The (010) surface of HNiOCl (R3m) (4.9 Å film) was studied in HISS (remark: doubtful: the result may have an error that comes from the set-up or the analysis), where its highest spin moment of any atom equals 1.738 Bohr magnetons.
A neutral Ni-on-Cu antisite (site 3 of 3) in Pt2NiCu5 (Pbam) (32-atom cell) was studied in HSE06, where its density of states N(E) averaged over approximately E_F ± 0.4 eV equals 0.399 states/eV per atom.
Within PBEsol, tetragonal Sn3PbSi2 (I-4m2) (remark: doubtful: it relaxed to a cell whose proportions differ from the given one's by over 8%) is found to have a calculated band-gap energy of 0.00 eV.
Within r2SCAN+SOC, W substituting for V in Nb2V3Al (R-3m) (1 in 12) (remark: doubtful: it includes the strain energy of another functional's geometry) is found to have a substitution energy E_sub of 0.03 eV.
orthorhombic UWB4 (Cmmm) was studied in r2SCAN (remark: doubtful), where its formation energy from the elements equals -0.54 eV atom⁻¹.
A (010) slab of monoclinic CaMnF6 (C2/m) (11.4 Å thick) was studied in HSE06, where its mean nearest-neighbour (NN) spacing equals 1.846 Å, its separation of the film's two opposite outermost atomic planes equals 11.35 Å and its min. internuclear distance equals 1.724 Å.
Within HSE06, orthorhombic MoMn2B4 (Immm) is found to have a density of states N(E) averaged over approximately E_F ± 0.4 eV of 0.246 states/eV per atom, a spin polarization P close to the Fermi level of 13.34 % and a highest spin moment of any atom of 2.991 Bohr magnetons.
monoclinic Ga7P4As3 (Cm) was studied in HSE06, where its calculated widest DOS gap near the Fermi level E_F equals 2.039 eV and its calculated electronic gap between occupied and empty levels equals 2.039 eV.
Sn substituting for Ga in MnCu6Ga (Amm2) (1 in 4) was studied in PBEsol, where its lattice parameter a equals 4.236 Å, its lattice constant b equals 5.136 Å, its unit-cell edge length c equals 8.956 Å, its mean dopant-site bond length (CN = 12) equals 2.648 Å and its change in average atomic volume equals 1.889 %.
A (100) slab of tetragonal WCo3 (I4/mmm) (7.1 Å thick) was studied in r2SCAN (remark: doubtful), where its surface formation energy equals 3.01 J/m2.
A neutral missing indium atom (site 3 of 3) in rhombohedral In3GaAl3N7 (R3m) (supercell of 42 atoms) was studied in r2SCAN, where its average nearest-neighbor outward relaxation at the defect site equals 0.044 Å and its maximum host-atom displacement Δr_max equals 0.181 Å.
Within PET-OMat-S (machine-learned potential), tetragonal TaWN (P4/nmm) is found to have a cell volume per atom of 12.7 Å3/atom.
Within r2SCAN+SOC, Mg3RhGa2 (Immm) is found to have a density of states N(E) averaged over approximately E_F ± 0.2 eV of 0.433 states/eV per atom.
tetragonal Y2VAsO8 (I-4m2) was studied in PET-OMAD-S (machine-learned potential), where its K_0 equals 133 GPa.
An arsenic substitutional on tellurium (4-fold site) in monoclinic AuInTe2 (P21) (site fraction 1/16) was studied in PBEsol+D3(BJ) (remark: doubtful: it includes the strain energy of another functional's geometry), where its substitution energy E_sub equals 0.51 eV.
Within PBEsol, SrMgHfPt2 (I-4m2) is found to have a cell volume per atom of 22.0 Å3/atom.
When NiTiO3 (R-3) is measured, the ordered moment is 2.25 μB (powder, for Ni, neutron diffraction). Within HSE06, ilmenite NiTiO3 (remark: not the ground state) is found to have a calculated widest DOS gap near the Fermi level E_F of 4.074 eV, a calculated electronic gap between occupied and empty levels of 4.074 eV and a highest spin moment of any atom of 1.740 Bohr magnetons.
In3GaPAs3 (P3m1) was studied in OFR2 (remark: doubtful: it includes the strain energy of another functional's geometry), where its formation energy from the elements equals -0.30 eV atom⁻¹.
A two-dimensional structure of SnAs was studied in HSE06, where its lattice parameter a equals 4.041 Å and its thickness between the outermost atoms equals 5.271 Å.
BaSrH2Br4 (Pm) was studied in RPA@r2SCAN, where its formation energy from the elements equals -1.93 eV atom⁻¹.
A (100) slab of tetragonal Hf2PdGe2 (P4/mbm) (13.1 Å thick) was studied in PBEsol, where its calculated band-gap energy equals 0.00 eV.
monoclinic Lu4Te3S3O (C2) was studied in PBEsol (remark: doubtful: the result may have an error that comes from the set-up or the analysis), where its R at 589 nm equals 30.80 %.
Within r2SCAN+D3(BJ), Lu substituting for Hf in HfTaSe2Te2 (P2/m) (1 in 4) is found to have a substitution energy E_sub of -0.82 eV.
ScZr4N5 (I4/m) was studied in OFR2 (remark: doubtful: it includes the strain energy of another functional's geometry), where its formation energy from the elements equals -2.05 eV atom⁻¹.
Within PBEsol, a (001) slab of monoclinic Cr2Hf2C3 (C2/m) (14.5 Å thick) is found to have a surface formation energy of 2.44 J/m2.
A (100) slab of tetragonal Ta2WB2 (P4/mbm) (12.1 Å thick) was studied in r2SCAN+SOC, where its surface formation energy equals 3.94 J/m2.
Within PBEsol, AgFeRh4AlGa (I-4m2) is found to have a density of states N(E) averaged over approximately E_F ± 0.4 eV of 0.609 states/eV per atom, a spin polarization P close to the Fermi level of -4.90 %, a G_VRH of 73.93 GPa, an E_VRH of 198.4 GPa, a largest normal-mode wavenumber at the simulation cell's Brillouin-zone center of 328.3 cm⁻¹ and a highest spin moment of any atom of 3.199 Bohr magnetons.
Br substituting for O (site 1 of 2) in SiO2 (P6322) (1 in 24) was studied in PBEsol, where its net spin magnetisation per cell equals 1.004 Bohr magnetons and its highest spin moment of any atom equals 0.171 Bohr magnetons.
Within SCAN, a silicon substitutional on germanium in tetragonal HfCoGe (P4/nmm) (site fraction 1/8) (remark: doubtful: it includes the strain energy of another functional's geometry) is found to have a substitution energy E_sub of -0.43 eV.
The (100) surface of YScTe (P4/nmm) (12.6 Å film) was studied in PBEsol, where its surface formation energy equals 1.01 J/m2.
Experiment gives PdTe (P63/mmc) a formation enthalpy of -39 kJ/mol (298 K). Within PBEsol, kotulskite (PdTe) (P63/mmc) is found to have a formation energy from the elements of -0.38 eV atom⁻¹.
Within PBEsol+DMFT, a neutral missing iron atom in tetragonal LuFe2Si2 (I4/mmm) (supercell of 25 atoms) is found to have a max. long-lived d moment (PM state) of 0.487 Bohr magnetons and a largest instantaneous d-shell magnetic moment of 1.765 Bohr magnetons.